First-principles data

NiMnF6 [R-3] was studied in r²SCAN+U, where its energy difference ΔE = E(AFM) − E(FM) with both states in the same structure equals 5.8 meV per magnetic atom, its Δ(E$_{AFM}$ − E$_{FM}$) per +1% volumetric strain equals 0.69 meV per magnetic atom, its volume change on going from antiparallel to parallel spin order equals 0.65 %, its ratio of magnetic moment magnitudes, parallel to antiparallel spin order equals 1.01, its magnitude of the change in the energy difference between parallel and antiparallel spin configurations on 1% volume expansion equals 0.69 meV per magnetic atom and its absolute volumetric strain at which the two magnetic states would have equal energy equals 7.0 %.
Within r²SCAN+rVV10, WOCl$_2$ [P6$_3$/m] is found to have an enthalpy of formation of -1.36 eV/atom. Experiment gives WOCl2 (phase not stated) a formation enthalpy of -648 kJ/mol (298 K).
Within r²SCAN+U, Co2Ta4O13 [C2/m] is found to have a highest magnetic moment on any atom of 2.93 μB, a magnetization of 0.00 T and a lowest energy among non-FM spin configurations, referenced to FM of -74 meV per magnetic atom.
Within PBEsol+DMFT at 600 K, Mn$_2$BiLaO$_6$ [R32] (double counting: following, kelvin: 600) is found to have a proportion of states on the magnetic ions at the poorer edge of the DMFT band gap, defined as 0 if the gap is absent or set by a broad band of 0.0 % and a DMFT lasting moment m averaged over the Mn sites of 3.9 μB.
C15 CaAl2 [Fd-3m] was studied in GGA-PBE, where its atomic volume equals 21.4 Å³ per atom. When it is measured, the volume is 21.49 Å³/atom (diffraction).
Within r²SCAN, SnCo$_4$Hf$_3$ [P4/mmm] is found to have a density ρ of 11.85 g/cc, a decomposition energy ΔE$_d$ (compound minus competing phases) of 29 meV per atom, a cohesive energy E$_c$ of 5.53 eV/atom and a D(E$_F$) of 0.30 per eV per atom.
Within r²SCAN, SnHg$_3$F$_6$ [R$\bar{3}$] is found to have an atomic volume of 17.9 Å³ per atom.
Within r²SCANh, AlLaSrO$_4$ [I4mm] is found to have an enthalpy of formation of -3.47 eV/atom.